Calculated properties

r2SCAN run on La3Hf2N5 (I4/mmm) finished: heat of formation = -1.66 eV atom⁻¹
r2SCAN+rVV10 run on NiMo3Te4 (P1) finished: heat of formation = -0.25 eV atom⁻¹
r2SCAN+rVV10 run on As₃CoRhSb (P1̄), spin-paired calculation finished: heat of formation = -0.40 eV atom⁻¹
r2SCAN run on barium calcium oxide Ba₂Ca₃O₅ (C2/m) finished: ρ = 4.75 g/cc, energy relative to competing phases = 55 meV per atom, cohesion energy = 5.43 eV atom⁻¹
r2SCAN run on strontium beryllium silicide Sr₄Be₃Si₂₀ (Pm3̄n), (110) surface finished: surface energy γ = 1.04 J m⁻²
r2SCAN run on copper scandium tantalum nitride CuSc₂TaN₄ (C2/m) finished: heat of formation = -1.28 eV atom⁻¹
r2SCAN run on CoCu intermetallic (P6̄m2) finished: V/N = 11.2 Å3/atom
r2SCAN run on AlCrMn₂Nb₃Si₂ (Amm2) finished: largest atomic magnetic moment = 3.24 μB, spontaneous magnetization = 0.68 T, modulus of the electron spin polarization P(EF) = 43 %, energetic preference for ferromagnetism over the lowest-lying alternative ordering = 56 meV per magnetic atom
r2SCAN run on beta-Ag₃O₄V finished: V/N = 15.2 Å3/atom; vs measured: Ag3O4V (C2/c): volume = 14.58 Å³/atom (100 K, diffraction)
r2SCAN run on Ru₂TaIn intermetallic (Fm3̄m) finished: total magnetic moment per atom = 0.00 μB per atom
r2SCAN+rVV10 run on β-O₂Sb (C2/c), spin-paired calculation finished: calculated smallest direct gap = 2.96 eV; vs measured: O2Sb (Pna21): band gap = 3.26 eV (powder, UV-vis absorption at room temperature)
r2SCAN run on Sc3NbN4 (P-3m1) finished: V/N = 11.2 Å3/atom
r2SCAN+rVV10 run on TiMn3RuP4 (Cmcm) finished: V/N = 13.5 Å3/atom
derived from G0W0 from HSE06 run on Cd₃F₂H₆O₆Pt (C2/m) finished: one-shot GW bandgap correction ΔEg on top of HSE06 = 1.63 eV
r2SCAN+U run on CrF₄O₂V₂ (Pmn2₁) finished: largest atomic magnetic moment = 2.48 μB, spontaneous magnetization = 0.92 T, energetic preference for ferromagnetism over the lowest-lying alternative ordering = 3 meV per magnetic atom
r2SCAN+U+rVV10 run on AgFeO₆Se₂ (R3̄) finished: ρ = 5.38 g/cc
r2SCAN run on ZrMoGa3 (P-1) finished: heat of formation = -0.37 eV atom⁻¹
r2SCAN run on CuHfO3 (P-1) finished: ρ = 7.46 g/cc, energy relative to competing phases = 149 meV per atom, cohesion energy = 6.20 eV atom⁻¹
HSE06+D3 run on C₂HfN₅Sc (C2) finished: total magnetic moment per atom = 0.00 μB per atom
r2SCAN+rVV10 run on tantalum oxide Ta₂O₅ (I4₁/amd) finished: V/N = 13.7 Å3/atom; vs measured: Ta2O5 (Pmmm): volume = 12.73 Å³/atom (diffraction)
r2SCAN+rVV10 run on cadmium indium tin antimonide CdIn₂SnSb₄ (Pmn2₁) finished: V/N = 34.5 Å3/atom
r2SCAN+U run on CaFeO₈P₂Sr (P1̄) (remark: the crystal is unstable) finished: O₂ release energy = 5.94 eV per molecule
r2SCAN+U run on barium manganese iridium oxide Ba₃Mn₂IrO₉ (R3̄m) finished: incompressibility = 109 GPa
r2SCAN+rVV10 run on Ba2MoN2 (P-1) finished: V/N = 23.6 Å3/atom